Computed values

[PET-MAD-S 1.6 (machine-learned potential)] ZnHgSeTe (P3m1): elastic constant C44 = 16.46 GPa, Poisson's ratio (Hill average) = 0.318, longitudinal speed of sound in a polycrystal = 3.287 km/s, transverse speed of sound in a polycrystal = 1.697 km/s, elastic Debye temperature = 184.1 K
[r²SCAN] TiRuNi2Si8 (Cmmm): density of states within about 0.4 eV of the Fermi level = 0.284 states/eV per atom
[GGA-PBE] α-cesium tin triiodide (Pm-3m), -0.8% uniaxial strain along [001]: energy relative to the unstrained cell = 0.369 meV/atom, uniaxial stress, positive in tension = -0.293 GPa
[PET-OMAD-S (machine-learned potential)] CaAl2Si2-type BaCd2As2 (remark: without LO-TO splitting): highest zone-center phonon frequency = 161 cm⁻¹
[r²SCAN] VMoO5 (I4mm): density of states within about 0.2 eV of the Fermi level = 0.290 states/eV per atom
[GGA-PBEsol] LuAg2 (I4/mmm), on the lattice of ScAg2: mean distance to the nearest neighbour = 2.864 Å, mean distance from the Lu site to its 10 nearest neighbours = 2.896 Å
[revPBE+D3] wurtzite ZnS (P63mc), +2% biaxial strain in the (10-10) plane: volume = 20.1 Å³ per atom [experiment: unstrained ZnS (P63mc): volume = 19.81 Å³/atom (diffraction)]
[PET-OMAD-S+D3(BJ) (machine-learned potential)] ZrSSe (P3m1), +2.4% uniaxial strain along [11-20]: energy relative to the unstrained cell = 4.025 meV/atom, uniaxial stress, positive in tension = 2.500 GPa
[HSE03] anatase TiO2 (I41/amd): theoretical smallest direct gap = 3.724 eV [experiment: smallest direct gap = 3.98 eV (anatase, experiment quoted from earlier work)]
[GGA-PBE] VReS4, isolated sheet: electron affinity = 4.54 eV
[r²SCAN] PdAu4Cu3Sn4 (C2/m): density of states within about 0.4 eV of the Fermi level = 0.316 states/eV per atom
[GGA-PBEsol] lead metastannate (PbSnO3) (R3c): density = 9.155 g/cm³, mean distance to the nearest neighbour = 2.148 Å, lattice constant a = 5.775 Å, lattice constant c = 14.09 Å, mean distance from the Pb site to its 6 nearest neighbours = 2.576 Å [experiment: PbSnO3 (phase not stated): density = 8.1 g/cm³]
[GGA-PBE] ReMoO5 (Cc), +2% biaxial strain in the (100) plane: lattice constant a = 12.62 Å, lattice constant b = 4.964 Å, lattice constant c = 5.567 Å, density = 7.048 g/cm³, mean distance to the nearest neighbour = 1.903 Å, shortest distance from Re to its first shell of neighbours = 1.867 Å
[GGA-PBE] AgZn (R-3m) (remark: doubtful): mean Fermi velocity = 11.99 10⁵ m/s
[GGA-PBE] ordered Ge0.25Si0.75O2 (P312), P312 order with 38% unlike pairs (remark: doubtful: it includes the strain energy of another functional's geometry): formation energy = -2.25 eV per atom
[MACE-MPA-0 (machine-learned potential)] PbAl2SnO6 (P4/mmm): shear modulus (Hill average) = 50.94 GPa, Young's modulus (Hill average) = 138.7 GPa, elastic constant C11 = 211.8 GPa, elastic constant C12 = 163.9 GPa, elastic constant C13 = 123.8 GPa, elastic constant C33 = 256.8 GPa